Within PBE, orthorhombic ErScIr₄Si₄ (space group Pmma) is found to have an energy of formation of -0.99 eV per atom.
Er3O3BrCl2 (space group C2/m) was studied in PBE, where its energy of formation equals -3.04 eV per atom.
Within r2SCAN+rVV10, tetragonal Tl<sub>2</sub>AcInTe<sub>4</sub> (space group #121) is found to have an energy of formation of -0.86 eV per atom.
Within r²SCAN, trigonal Cu<sub>2</sub>TiBr<sub>6</sub> (space group #147) is found to have an energy of formation of -0.88 eV per atom.
β-Li<sub>2</sub>TiO<sub>3</sub> was studied in HSE06, where its energy of formation equals -2.75 eV per atom. In the lab, it shows a formation enthalpy of -1671 kJ/mol (298.15 K, National Bureau of Standards selected value).
triclinic NiV<sub>3</sub>S<sub>6</sub> (space group #2) was studied in r²SCAN, where its energy of formation equals -1.01 eV per atom.
MgZrBi (space group P4/nmm) was studied in PBE, where its energy of formation equals -0.37 eV per atom.
Within r²SCAN, tetragonal MnGaP<sub>2</sub> (space group #122) is found to have an energy of formation of -0.33 eV per atom.
Within PBE, orthorhombic BaFeF<sub>4</sub> (space group #36) is found to have an energy of formation of -2.90 eV per atom.
Within HSE06, CaCl2 (space group Fm-3m) is found to have an energy of formation of -2.52 eV per atom. Experimentally, CaCl2 (Pnnm) has a formation enthalpy of -795.8 kJ/mol.
orthorhombic KNaCaBr<sub>4</sub> (space group #74) was studied in r2SCAN+rVV10, where its energy of formation equals -2.02 eV per atom.
orthorhombic Ce<sub>2</sub>TiO<sub>6</sub> (space group #68) was studied in r²SCAN, where its energy of formation equals -3.54 eV per atom.
Na3PaF8 (space group I4/mmm) was studied in r²SCAN, where its energy of formation equals -3.61 eV per atom.
monoclinic RhPdPtSi (space group #12) (spin-unpolarized) was studied in r²SCAN, where its energy of formation equals -0.53 eV per atom.
Within r²SCAN, monoclinic La<sub>2</sub>LuAlO<sub>6</sub> (space group #12) is found to have an energy of formation of -3.64 eV per atom.
Within vdW-DF-cx, monoclinic MgAl<sub>2</sub>H<sub>8</sub> (space group #3) (spin-unpolarized) is found to have an energy of formation of -0.01 eV per atom. In the lab, MgAl2H8 (P-3m1) shows a formation enthalpy of -0.06652 eV/atom (powder, 298.15 K, calorimetry).
Within r²SCAN, tetragonal LiSrAs (space group #129) is found to have an energy of formation of -1.20 eV per atom.
Within r2SCAN+U, monoclinic CrV<sub>3</sub>O<sub>8</sub> (space group #8) is found to have an energy of formation of -2.39 eV per atom.
rhombohedral Li<sub>2</sub>Fe<sub>3</sub>Te<sub>2</sub>O<sub>12</sub> (space group #148) was studied in r2SCAN+U, where its energy of formation equals -1.48 eV per atom.
Within r2SCAN+rVV10, rhombohedral TlAu<sub>3</sub>S<sub>2</sub> (space group #166) is found to have an energy of formation of -0.17 eV per atom.
Within PBE, trigonal LiAl<sub>2</sub>C<sub>2</sub> (space group #164) is found to have an energy of formation of 0.13 eV per atom.
Within PBEsol, monoclinic K<sub>2</sub>Co(CO<sub>3</sub>)<sub>2</sub> (space group #12) is found to have an energy of formation of -1.50 eV per atom.
CsAsF4 (space group C2) was studied in r2SCAN+rVV10, where its energy of formation equals -2.60 eV per atom.
tetragonal Hg<sub>2</sub>GeTe<sub>4</sub> (space group #82) was studied in r2SCAN+rVV10, where its energy of formation equals -0.13 eV per atom.
rhombohedral BaFe<sub>2</sub>O<sub>4</sub> (space group #146) was studied in r2SCAN+U, where its energy of formation equals -2.07 eV per atom.
hexagonal Cr<sub>2</sub>BeB<sub>6</sub> (space group #191) was studied in r²SCAN, where its energy of formation equals -0.19 eV per atom.
Within r²SCAN, orthorhombic ZnB₂C₂ (space group Pnnm) is found to have an energy of formation of 0.14 eV per atom.
Within r²SCAN, orthorhombic ScTaO<sub>4</sub> (space group #18) is found to have an energy of formation of -3.45 eV per atom.
Tm2CdS4 (space group Fd-3m) was studied in r²SCAN, where its energy of formation equals -1.97 eV per atom.
Within r2SCAN+rVV10, monoclinic AcSnN (space group #14) is found to have an energy of formation of -0.91 eV per atom.
Within r²SCAN, orthorhombic UNpFeB<sub>6</sub> (space group #55) is found to have an energy of formation of -0.51 eV per atom.
tetragonal Rb<sub>5</sub>OI<sub>2</sub>Br (space group #123) was studied in r2SCAN+rVV10, where its energy of formation equals -1.58 eV per atom.